First-principles data

Crystal	Symmetry	Case	Method	Remark	Result	observed
bismuth(III) telluride (Bi2Te3)	-	sheet, biaxially strained in plane by +1%	PBE+D3	-	strain energy per atom 1.517 meV atom⁻¹; average in-plane stress (tensile positive) 0.711 N/m	-
zinc-blende GaP	F-43m	-	DFT-PBEsol	-	direction-averaged hole mass m_h (harmonic mean) 0.191 m₀	hole mass = 0.67 m_e (300 K)
IrO6Pb2Sr	Fm-3m, No. 225	-	DFT-PBEsol	doubtful	density of states N(E) averaged over approximately E_F ± 0.2 eV 0.590 states/eV per atom	-
Zn3SSeTe	P3m1	-0.5% biaxial strain in the (0001) plane	Stillinger-Weber (force field)	-	cell volume per atom 23.8 Å3/atom	-
cobalt (Co)	Fm-3m, No. 225	-	DFT-PBEsol	-	density of states N(E) averaged over approximately E_F ± 0.2 eV 1.118 states/eV per atom; mean carrier speed at the Fermi energy 3.897 10⁵ m/s; spin polarization near E_F -72.98 %; maximum site-projected spin moment 1.638 μ_B	Co (cubic close-packed (fcc), nanocrystalline, Fm-3m): ordered moment = 1.8 μB (film, 21.6 nm, for Co, 300 K, SQUID magnetometry)
Li2MoO6Zr	R3, No. 146	pressure: 7.5 GPa	DFT-PBE	-	cell volume per atom 10.4 Å3/atom	-
B20 cobalt monosilicide	-	+2.4% equibiaxial strain in (001)	GFN1-xTB (tight binding)	-	min. optical phonon freq. at Γ (imag. as negative) 151.7 cm-1	-
MgZn7O8	R3m	-1.5% biaxial strain in the (10-10) plane	DFT (LDA)	-	direction-averaged hole mass m_h (harmonic mean) 0.446 m₀	-
lanthanum orthoferrite (LaFeO3)	Pm-3m, No. 221	pressure: 3 GPa	PET-OMat-S (machine-learned potential)	-	cell volume per atom 12.1 Å3/atom	LaFeO3 (Pnma) at ambient pressure: volume = 12.10 Å³/atom (50 K, diffraction)
Si2Sn	P-3m1, No. 164	-	GFN1-xTB (tight binding)	-	bulk modulus B 67 GPa	-
fluorite-type SnO2	Fm-3m	-	DFT-PBEsol	-	density of states N(E) averaged over approximately E_F ± 0.2 eV 0.018 states/eV per atom	-
O8Ti3Zr	Cm, No. 8	pressure: 20 GPa	GFN1-xTB (tight binding)	-	cell volume per atom 9.3 Å3/atom	-